{"formula": "NiGe", "sg": "Pm-3m", "xc": "AM05", "calculated E_gap [eV]": 0.00}
{"formula": "LiLa₂AuO₂Te₂", "sg": "P4̄m2, No. 115", "xc": "r²SCAN", "calculated E_gap [eV]": 1.54}
{"formula": "HfTiSi2O8", "sg": "C222", "case": "-0.75% uniaxial strain along [010]", "xc": "r²SCAN", "calculated E_gap [eV]": 2.82}
{"formula": "RbGaH4", "sg": "F-43m", "case": "+1% biaxial strain in the (111) plane, other dimensions held", "xc": "HSE06", "calculated E_gap [eV]": 5.90}
{"formula": "CaAl₂O₄ (monocalcium aluminate)", "sg": "P2₁/m, No. 11", "case": "+1.6% biaxial strain in the (001) plane, other dimensions held", "xc": "HSE06", "calculated E_gap [eV]": 6.78}
{"formula": "SrSn2N2", "sg": "R-3m", "case": "on the lattice of CaSn2N2", "xc": "HSE06+D3(BJ)", "calculated E_gap [eV]": 1.41}
{"formula": "LuCuSnS₃", "sg": "P2₁/m, No. 11", "xc": "HSE06", "calculated E_gap [eV]": 2.01}
{"formula": "PtSn2S5Se", "sg": "P3m1", "xc": "rVV10", "calculated E_gap [eV]": 0.18}
{"formula": "FeAsS (iron arsenic sulfide)", "sg": "P2₁/c, No. 14", "case": "at 1.5 GPa", "xc": "HSE06", "calculated E_gap [eV]": 1.45, "lab value": "FeAsS (P21/c) at ambient pressure: band gap = 0.78 eV"}
{"formula": "ScGaAlN₃", "sg": "Imm2, No. 44", "xc": "GW (G0W0 from r²SCAN)", "calculated E_gap [eV]": 3.09}
{"formula": "LuZrPd₂Sb₂", "sg": "P3̄m1, No. 164", "case": "on the lattice of LaZrPd2Sb2", "xc": "HSE06", "calculated E_gap [eV]": 0.00}
{"formula": "InAl₆N₇", "sg": "R3m, No. 160", "case": "+1% uniaxial strain along [0001]", "xc": "HLE17", "calculated E_gap [eV]": 1.60}
{"formula": "CsY₂TlSe₄", "sg": "P6̄m2, No. 187", "xc": "HSE06", "calculated E_gap [eV]": 2.33}
{"formula": "Sr₂MnZnO₂Se₂", "sg": "Cm, No. 8", "xc": "HSEsol", "calculated E_gap [eV]": 2.72}
{"formula": "Zr₂CrMn₂Fe", "sg": "C2/m, No. 12", "xc": "PBEsol+SOC", "remark": "doubtful", "calculated E_gap [eV]": 0.00}
{"formula": "β-Ti₃Au", "xc": "HSE12s+SOC", "calculated E_gap [eV]": 0.00, "lab value": "band gap = 0 eV (A15, a metal, no gap)"}
{"formula": "MoAs", "sg": "P-6m2", "case": "-2% uniaxial strain along [0001]", "xc": "rSCAN", "calculated E_gap [eV]": 0.00}
{"formula": "Ca₄TiSiO₈", "sg": "Cmmm, No. 65", "xc": "HSE12", "calculated E_gap [eV]": 4.97}
{"formula": "ZrVSi", "sg": "P4/nmm, No. 129", "xc": "PBEsol+SOC", "calculated E_gap [eV]": 0.00}
{"formula": "Al2BAs3", "sg": "I-4m2", "case": "+1.5% biaxial strain in the (001) plane, other dimensions held", "xc": "r²SCAN", "calculated E_gap [eV]": 1.09}
{"formula": "CoCuAl₂", "sg": "P4/mmm, No. 123", "xc": "HSE06", "calculated E_gap [eV]": 0.00}
{"formula": "AgCuAsO₄", "sg": "I4̄, No. 82", "xc": "SCAN0", "calculated E_gap [eV]": 3.75}
{"formula": "hexagonal magnesium boron nitride", "case": "-2% biaxial strain in the (0001) plane", "xc": "HSE06", "calculated E_gap [eV]": 2.84}
{"formula": "Ca₄Zn₄Si₃Ge", "sg": "Imm2, No. 44", "xc": "HSEsol", "calculated E_gap [eV]": 0.00}
{"formula": "hcp rhodium", "xc": "r²SCAN+rVV10", "calculated E_gap [eV]": 0.00, "lab value": "Rh (phase not stated): band gap = 0 eV (a metal, no gap)"}
{"formula": "TaRuSi", "sg": "Cmcm, No. 63", "case": "on the lattice of TaCoSi", "xc": "PBEsol", "calculated E_gap [eV]": 0.00, "lab value": "unstrained TaRuSi (Ima2): band gap = 0 eV (a metal, no gap)"}
{"formula": "ZrPdNiAl", "sg": "F4̄3m, No. 216", "xc": "HSE06", "calculated E_gap [eV]": 0.00}
{"formula": "RbIrF6", "sg": "R-3m", "xc": "Hartree-Fock", "calculated E_gap [eV]": 12.59}
{"formula": "Sc₂Pd₃Sn₂", "sg": "R3m, No. 160", "xc": "PBEsol", "calculated E_gap [eV]": 0.00}
{"formula": "LiZnPtSn", "sg": "F4̄3m, No. 216", "xc": "LDA", "calculated E_gap [eV]": 0.00}
{"formula": "Cd₂AsI", "sg": "I4̄2d, No. 122", "case": "on the lattice of Cd2AsBr", "xc": "HSE06", "calculated E_gap [eV]": 1.57}
{"formula": "TiW₃", "sg": "C2/m, No. 12", "xc": "BEEF-vdW", "calculated E_gap [eV]": 0.00}